Simulation summary

DFT (PBE) predicts that anti-Ruddlesden-Popper Ba4Sb2O (I4/mmm) has a cell volume per atom of 37 A^3/atom. In the lab, Ba4Sb2O (I4/mmm) shows a volume of 33.55 Å³/atom (diffraction).
PET-OMAD-S (machine-learned potential) gives Bi2O2Te (I4/mmm, tetragonal) a cell volume per atom of 20 A^3/atom.
DFT (LDA) gives SrAl2SnO6 (P4/mmm) (at 8 GPa) a cell volume per atom of 10 A^3/atom.
DFT (PBEsol) gives Al4As2PSb (Pmm2, orthorhombic) (+2% isotropic strain within the (001) plane) a cell volume per atom of 24 A^3/atom.
DFT (PBEsol) gives Ge2O6Zr (Immm, orthorhombic) a cell volume per atom of 10 A^3/atom.
MACE-MPA-0 (machine-learned potential) predicts that NbO6Pb2Sc (P4/mmm, tetragonal) has a cell volume per atom of 14 A^3/atom.
DFT (PBEsol) gives γ-CdH2O2 (-1% [100] uniaxial strain) a cell volume per atom of 10 A^3/atom. Experimentally, unstrained CdH2O2 (Cm) has a volume of 9.85 Å³/atom (diffraction).
DFT (PBE) gives Al3La2O9Ti (Cmmm, orthorhombic) a cell volume per atom of 11 A^3/atom.
PBE+rVV10L gives Ge4Pb3Sn (P-43m, cubic) a cell volume per atom of 32 A^3/atom.
rev-vdW-DF2 predicts that Bi2GeS2Te2 (R3m, rhombohedral) has a cell volume per atom of 28 A^3/atom.
DFT (LDA) predicts that AlBNP (P-6m2) has a cell volume per atom of 14 A^3/atom.
DFT (PBE) gives omega-Nb (P6/mmm, hexagonal) a cell volume per atom of 18 A^3/atom. When Nb (Im-3m) is measured, the volume is 18.07 Å³/atom (diffraction).
DFT (PBEsol) predicts that C2TaV (R-3m, rhombohedral) has a cell volume per atom of 10 A^3/atom.
DFT (r2SCAN) gives rock-salt OZr a cell volume per atom of 12 A^3/atom. In experiments on it, the volume is 12.33 Å³/atom (diffraction).
DFT (PBEsol) predicts that LiHfZr2 (Pmm2) (-0.75% uniaxial strain along [001]) has a cell volume per atom of 21 A^3/atom.
DFT (PBEsol) gives FeMn2Ni3 (Pmmm, orthorhombic) (-1% [100] uniaxial strain) a cell volume per atom of 10 A^3/atom.